We ran DFT-PBE on HfW2TiO8 (Pmmm) (-1.6% isotropic strain within the (010) plane) and found that its average volume per atom is 11.4 A^3/atom. We ran BLYP on 9R elemental lithium (+2% axial strain in the [0001] direction) and found that its average volume per atom is 19.8 A^3/atom. As measured, unstrained Li (R-3m) has a volume of 21.06 Å³/atom (20 K, diffraction).